First-principles data

At the PET-OMat-S (machine-learned potential) level, Sb_Ge (site 1 of 2) in HfZrGe₂O₈ (I-4) (on 1 of 4 sublattice sites) shows a substitution energy of 2.4 eV. According to PBE+D4, the (101) face of stishovite (SiO₂) (d_slab = 11.3 Å) has a calculated smallest direct gap of 3.853 eV. When bulk SiO2 (P42/mnm) is measured, the optical gap is 8.75 eV (single crystal, 290 K, optical absorption threshold).